How well do first-principles methods describe GdSF (P4/nmm)?

Lattice constant a. Calculations give 3.791 Å with DFT-PBEsol. Measurements give 3.83 Å (PbFCl type, X-ray powder diffraction), 3.834 Å (single crystal, 293 K, single-crystal X-ray diffraction) and 3.83 Å (diffraction).

Volume. Calculations give 16.62 Å³/atom with r2SCAN+rVV10, 16.3 Å³/atom with DFT-PBEsol, 16.6 Å³/atom with SevenNet-l3i5+D3(BJ) (machine-learned potential), 16.82 Å³/atom with DFT (r2SCAN), 17.08 Å³/atom with DFT-PBE, 16.85 Å³/atom with hybrid DFT (HSE06), 18.08 Å³/atom with vdW-DF2 and 17.24 Å³/atom with MACE-MPA-0 (machine-learned potential). Measurements give 16.75 Å³/atom (diffraction).

Density. Calculations give 6.94 g/cm³ with r2SCAN+rVV10, 6.86 g/cm³ with DFT (r2SCAN), 7.07 g/cm³ with DFT-PBEsol and 6.75 g/cm³ with DFT-PBE. Measurements give 6.85 g/cm³ (tetragonal PbFCl type, X-ray density).

Lattice constant c. Calculations give 6.809 Å with DFT-PBEsol. Measurements give 6.853 Å (diffraction).

Band gap. Calculations give 1.45 eV with DFT (r2SCAN), 2.23 eV with B3PW91, 1.31 eV with r2SCAN+SOC, 1.29 eV with DFT-PBE, 0.83 eV with DFT (LDA), 2.36 eV with B3LYP, 0.84 eV with PBEsol+U, 1.91 eV with hybrid DFT (HSE06), 1.90 eV with TASK, 0.89 eV with DFT-PBEsol, 1.74 eV with HSE06+SOC, 0.99 eV with vdW-DF2 and 1.38 eV with r2SCAN+rVV10. In the lab it is 2.53 eV (optical absorption edge).